Computed values

Compound & Symmetry & System & Functional & Remark & Result & measured \\
\hline
Y2C3N6 & #12 & substitutional Er on the Y site, 25% Er-doped & hybrid DFT (HSE06) & - & calculated energy separation between the highest filled and lowest empty states 3.531 eV; net spin magnetization integrated over the cell 3 Bohr magnetons; maximum atom-resolved spin moment 2.976 Bohr magnetons & - \\
ordered In0.875Ga0.125Te0.375Se0.625 & #156 & neutral vacant In site (site 1 of 7), periodic cell with 48 atoms & r2SCAN+D3(BJ) & - & average displacement of first-nearest-neighbor atoms away from the defect site -0.008 Å; maximum atomic displacement in the host lattice 1.027 Å & - \\
Pt5CdP & #123 & neutral P-on-Pt antisite (11-fold site), periodic cell with 28 atoms & DFT (r2SCAN) & - & density of states within about 0.4 eV of the Fermi energy 0.307 states/eV per atom & - \\
ordered ZnSi0.25Ge0.75O3 & #146 & - & SCAN+rVV10 & - & directional harmonic mean hole mass ⟨1/mh*⟩⁻¹ 2.296 m0 & - \\
CaO & P63/mmc & - & rigid-ion Morse (force field) & - & average volume per atom 17 Å³/atom & CaO (Fm-3m): volume 13.91 Å³/atom (diffraction) \\
CuO (cupric oxide) & #131 & substitutional Ga on the Cu site, on 1 of 16 sublattice sites & DFT (r2SCAN) & - & a 2.898 Å; c 5.153 Å; avg. dopant–NN distance (4 neighbors) 1.914 Å; relative change in volume per atom 0.832 % & - \\
NbPt2(1 1 0) surface & #139 & 4.8 Å thin film & DFT (r2SCAN) & - & density of states within about 0.2 eV of the Fermi energy 0.724 states/eV per atom & - \\
scheelite-type SrMoO4 & I41/a & Zn substituting for Mo, 1 in 8 & HISS & - & calculated energy separation between the highest filled and lowest empty states 4.396 eV; net spin magnetization integrated over the cell 4 Bohr magnetons; maximum atom-resolved spin moment 0.837 Bohr magnetons & - \\
ScAlN2 & P4/nmm & - & DFT (r2SCAN) & - & average volume per atom 10 Å³/atom & - \\
Hf5Te4 & I4/m & Sr substituting for Hf (13-fold site), 1 in 15 & hybrid DFT (HSE06) & - & energy of substitution 0.9 eV & - \\
Ba2Zn6Sn3 & #157 & substitutional Cs on the Ba site, on 1 of 6 sublattice sites & hybrid DFT (HSE06) & - & energy of substitution 2.0 eV & - \\
BaLaTe2 & R-3m & - & DFT (LDA) & doubtful & density of states within about 0.4 eV of the Fermi energy 0.505 states/eV per atom & - \\
Ba5As2(0 0 1) surface & #15 & 4.3 Å thin film & DFT (r2SCAN) & - & mean nearest-neighbour distance 3.133 Å; slab thickness between the outermost nuclei 3.828 Å; smallest interatomic separation 3.099 Å & - \\
Nb3AsP2 & #43 & - & MACE-MPA-0 (machine-learned potential) & - & G_VRH 105.7 GPa; Young's modulus (Voigt–Reuss–Hill average) 270.3 GPa; Poisson's ratio (Voigt–Reuss–Hill average) 0.278; polycrystalline P-wave velocity 6.955 km/s; polycrystalline transverse sound velocity 3.855 km/s; θD from elastic constants 505.6 K & - \\
SrAl2Ge2O8(10-11) surface & #147 & 11.9 Å thin film & DFT (r2SCAN) & - & IP 6.2 eV & - \\
ordered FeSi1.5Ge2.5As1.5P2.5 & #1 & - & DFT (r2SCAN) & doubtful & electron effective mass m* 0.40 m0 & - \\
Sc2Pd5Al & #55 & substitutional Co on the Pd site (next to 2 Al, 7 Pd and 4 Sc), on 1 of 20 sublattice sites & MACE-MPA-0 (machine-learned potential) & - & energy of substitution 1.4 eV & - \\
B2 RhIn & - & substitutional Ru on the In site, on 1 of 16 sublattice sites & DFT (PBEsol) & - & spin polarization near EF -13.17 % & - \\
Hf2Nb3C2N3 & #12 & - & hybrid DFT (HSE06) & doubtful: it includes the strain energy of another functional's geometry & formation energy -1.2 eV atom⁻¹ & - \\
PdNiAuIn2 & #156 & neutral Au-on-Ni antisite (next to 1 Au, 7 In and 3 Ni), periodic cell with 30 atoms & PBEsol+DMFT & - & largest screened d-shell local moment in the paramagnetic phase 0.071 Bohr magnetons; largest instantaneous d-shell moment m_inst 0.963 Bohr magnetons & - \\
Pd3Au4Bi & #139 & neutral vacant Au site, periodic cell with 32 atoms & DFT (r2SCAN) & - & density of states within about 0.4 eV of the Fermi energy 0.461 states/eV per atom & - \\
hexagonal GST-147 & - & - & r2SCAN+rVV10 & - & a 4.273 Å; c 24.16 Å & a = 4.21, c = 23.65 Å (hexagonal) \\
Cs2AuMnBr6 & I4/mmm & (100) surface, 11.6 Å film & DFT (PBEsol) & - & maximum atom-resolved spin moment 3.726 Bohr magnetons & - \\
LaNi2O4 & #15 & substitutional Ba on the La site, on 1 of 4 sublattice sites & r2SCAN+rVV10 & - & energy of substitution 3.1 eV & - \\